Al4Si12C15 (I-43m) was studied in HSE, where its mean atomic volume equals 11.2 Å^3/atom.
Within r²SCAN, HfAu (Cmcm, No. 63) is found to have a mean atomic volume of 19.8 Å^3/atom.
BaSrCaH$_4$Cl$_2$ (P4/nmm, No. 129) was studied in r²SCAN, where its mean atomic volume equals 18.8 Å^3/atom.
Within r2SCAN+rVV10, MgZn$_2$Al$_2$Te$_6$ (C2, No. 5) is found to have a mean atomic volume of 30.6 Å^3/atom.
Rb2Cu3AlS4 (Ibam) was studied in r2SCAN+rVV10, where its mean atomic volume equals 20.2 Å^3/atom.
KSrCaNF$_2$ (P$\bar{3}$m1, No. 164) was studied in r²SCAN, where its mean atomic volume equals 17.5 Å^3/atom.
SbPO4 (P21/m) was studied in r2SCAN+rVV10, where its mean atomic volume equals 13.4 Å^3/atom.
RaSiSe3 (Pnma) was studied in r²SCAN, where its mean atomic volume equals 29.6 Å^3/atom.
La$_{12}$BiMg$_6$Pt$_4$IrO$_{36}$ (P$\bar{1}$, No. 2) was studied in HSEsol, where its mean atomic volume equals 12.3 Å^3/atom.
Within r2SCAN+U, NiTi$_{11}$O$_{24}$ (Immm, No. 71) is found to have a mean atomic volume of 10.3 Å^3/atom.
Within r²SCAN, RbCu2Al3O6 (R-3m) is found to have a mean atomic volume of 10.7 Å^3/atom.
Sr$_8$Ru$_{15}$As$_{16}$ (P$\bar{4}$m2, No. 115) was studied in r²SCAN, where its mean atomic volume equals 20.2 Å^3/atom.
Within r2SCANh, RuGe$_{20}$Te$_2$ (P$\bar{3}$m1, No. 164) is found to have a mean atomic volume of 23.1 Å^3/atom.
CdZn$_2$F$_6$ (Pnma, No. 62) was studied in r²SCAN, where its mean atomic volume equals 12.1 Å^3/atom.
Within GGA-PBEsol, Rb$_7$Sc$_{15}$S$_{18}$ (R$\bar{3}$, No. 148) is found to have a mean atomic volume of 28.0 Å^3/atom.
Ca3Cu4WO8 (C2/m) was studied in HSE, where its mean atomic volume equals 14.7 Å^3/atom.
tetragonal strontium magnesium molybdate was studied in r²SCAN, where its mean atomic volume equals 12.3 Å^3/atom. As measured, Sr2MgMoO6 (P-1) has a volume of 12.27 Å³/atom (diffraction).
Within r2SCAN+rVV10, GaSn$_2$Sb (I$\bar{4}$2d, No. 122) is found to have a mean atomic volume of 31.9 Å^3/atom.
Li$_5$GeS$_2$ (P$\bar{3}$m1, No. 164) was studied in r2SCAN+rVV10, where its mean atomic volume equals 15.9 Å^3/atom.
Pr$_3$Nd$_2$Pt$_2$Bi (Pna2$_1$, No. 33) was studied in r²SCAN, where its mean atomic volume equals 29.6 Å^3/atom.
Within r²SCAN, Ba$_4$Ca$_8$H$_{21}$F$_3$ (P321, No. 150) is found to have a mean atomic volume of 14.4 Å^3/atom.
K5AgPb3I12 (Pm) was studied in r²SCAN, where its mean atomic volume equals 48.9 Å^3/atom.
Within r2SCAN+rVV10, Rb$_6$Cr$_2$Se$_7$ (C2, No. 5) is found to have a mean atomic volume of 34.8 Å^3/atom.
Within r²SCAN, AgBiOS (P4/nmm) is found to have a mean atomic volume of 17.9 Å^3/atom.
Within r2SCAN+rVV10, CaTbGaTe$_4$ (Pnma, No. 62) is found to have a mean atomic volume of 35.0 Å^3/atom.
PbBi$_7$V$_8$O$_{32}$ (P1, No. 1) was studied in r²SCAN, where its mean atomic volume equals 13.3 Å^3/atom.
Cs$_3$MoO$_5$ (Ibam, No. 72) was studied in r2SCAN+U, where its mean atomic volume equals 23.4 Å^3/atom.
Ba$_4$HfBi$_4$ (P$\bar{4}$3n, No. 218) was studied in r2SCAN+rVV10, where its mean atomic volume equals 43.1 Å^3/atom.
K$_2$NiAs$_2$ (Cmcm, No. 63) was studied in r²SCAN, where its mean atomic volume equals 25.5 Å^3/atom. When it is measured, the volume is 26.32 Å³/atom (diffraction).
Ni$_2$InSb (P$\bar{6}$m2, No. 187) was studied in r2SCAN+rVV10, where its mean atomic volume equals 16.9 Å^3/atom.
Within r2SCAN+rVV10, Ca$_2$HgSn$_3$As$_2$Se$_2$ (P$\bar{3}$m1, No. 164) is found to have a mean atomic volume of 27.4 Å^3/atom.
Cu$_8$MgCd$_{15}$In$_7$BS$_{32}$ (P1, No. 1) was studied in r2SCANh, where its mean atomic volume equals 22.6 Å^3/atom.